First-principles data

Compound & Space group & System & Method & Remark & Result & observed \\
\hline
Ta$_3$Hf$_2$W$_3$ & Immm, orthorhombic & - & GGA-PBEsol & - & DOS near E$_F$ (about ±0.2 eV) 1.056 states/eV per atom & - \\
Ca$_2$In & Cmcm, orthorhombic & - & HSE & - & computed VBM–CBM gap 0.00 eV & - \\
Sr$_6$SiGeO$_2$ & P4/mmm, tetragonal & - & HSE & - & computed lowest direct band-gap energy E$_{dir}$ 0.258 eV; Voigt–Reuss–Hill shear modulus 41.69 GPa; E$_{Hill}$ 98.23 GPa; elastic modulus C$_{11}$ 107.9 GPa; elastic modulus C$_{12}$ 22.34 GPa; elastic modulus C$_{13}$ 22.34 GPa & - \\
Be$_2$ZnCd$_2$SSe$_4$ & Cc, monoclinic & ordered P1 structure with 58% unlike-atom pairs & PET-MAD-S 1.6 (machine-learned potential) & - & E$_f$ -0.84 eV per atom & - \\
W3Ti2Si2C7 & R3m & at 3 GPa & r²SCAN & - & cell volume per atom 12.1 A^3/atom & - \\
Mo2VSi2 & P4/mbm & +2.4% biaxial strain in the (001) plane & PET-MAD-S 1.6 (machine-learned potential) & - & E$_{strained}$ − E$_{unstrained}$ 14.06 meV/atom; average of the two in-plane principal stresses (tension taken as positive) 6.488 GPa & - \\
RbLiTiF6 & P312 & - & r²SCAN & - & cell volume per atom 15.8 A^3/atom & - \\
Sr2ZrPbO6 & C2/m & - & r²SCAN & - & computed lowest direct band-gap energy E$_{dir}$ 2.747 eV & - \\
Fe$_3$Si (triiron silicide) & Fm$\bar{3}$m, cubic & AFM stacking of FM (110) layers & PBEsol+SOC & - & DOS near E$_F$ (about ±0.4 eV) 1.170 states/eV per atom; largest on-site spin moment 2.601 Bohr magnetons; largest orbital moment magnitude on any atom 0.050 Bohr magnetons; energy relative to the ferromagnetically initialized state 99.99 meV per Fe atom & Fe3Si (DO3 ordered, Fm-3m): ordered moment = 1.35 μB (for Fe, polarized neutron diffraction) \\
orthorhombic lead monoxide & - & uniaxially strained by +1% along [010] & DD-RSH-CAM & - & computed VBM–CBM gap 3.28 eV & unstrained PbO (β-PbO massicot, orthorhombic, Pbcm): band gap = 2.7 eV \\
ilmenite nickel titanium oxide & - & uniaxially strained by -1% along [0001] & PBEsol+DMFT & - & largest local d moment surviving at long times in the paramagnet 1.853 Bohr magnetons; largest instantaneous d-shell moment m$_{inst}$ 1.897 Bohr magnetons & - \\
Pb2MgSnS4 & R-3m & - & TM & doubtful: the gap is so narrow that the bands may be crossed or inverted & computed VBM–CBM gap 0.14 eV & - \\